{"compound": "Sm2TlTe", "space_group": "Cmcm", "method": "r2SCAN+rVV10", "modulus of rigidity [GPa]": 33, "E [GPa]": 86}
{"compound": "AuSc2", "space_group": "No. 62", "system": "(012)-oriented surface", "method": "r2SCAN meta-GGA", "surface energy σ [J/m^2]": 1.6}
{"compound": "Mg2ZrSn", "space_group": "P4/mmm", "system": "(112) surface", "method": "r2SCAN meta-GGA", "surface energy σ [J/m^2]": 1.1}
{"compound": "β-tantalum oxynitride", "space_group": "No. 14", "method": "HSE06 hybrid DFT", "computed direct gap Eg^dir [eV]": 3.38, "expt.": "smallest direct gap = 2.67 eV (powder, optical)"}
{"compound": "Ho4In21Ni10", "space_group": "No. 12", "method": "r2SCAN meta-GGA", "crystal density [g/cm3]": 9.05, "decomposition energy ΔEd (compound minus competing phases) [meV per atom]": 20, "DOS at EF [per eV per atom]": 0.32}
{"compound": "PrSnGe", "space_group": "Cmcm", "system": "(041) surface", "method": "r2SCAN+rVV10", "surface energy σ [J/m^2]": 0.9}
{"compound": "Co7Ni5", "space_group": "No. 25", "method": "r2SCAN meta-GGA", "crystal density [g/cm3]": 9.19, "decomposition energy ΔEd (compound minus competing phases) [meV per atom]": 36, "cohesive energy of the solid [eV atom⁻¹]": 4.68, "DOS at EF [per eV per atom]": 0.97}
{"compound": "TaMn3Ni12", "space_group": "P4/mmm", "method": "r2SCAN meta-GGA", "K0 [GPa]": 196}
{"compound": "Hf3FeSi3", "space_group": "C2/m", "system": "(001) surface, slab: large", "method": "the study of adsorption in BEEF-vdW (on RPBE's structures)", "Bayesian error estimate for the CO adsorption energy (BEEF-vdW) [eV]": 0.18}
{"compound": "LiNaS", "space_group": "No. 129", "system": "spin-restricted", "method": "r2SCAN meta-GGA", "enthalpy of formation [eV atom⁻¹]": -1.4}
{"compound": "HfNb2Mo", "space_group": "F-43m", "system": "(110) surface, slab: large", "method": "RPBE", "RPBE-calculated oxygen adsorption energy ΔE_O* [eV]": -2.245}
{"compound": "Er4Ni3Si", "space_group": "Pmm2", "method": "r2SCAN meta-GGA", "enthalpy of formation [eV atom⁻¹]": -0.6}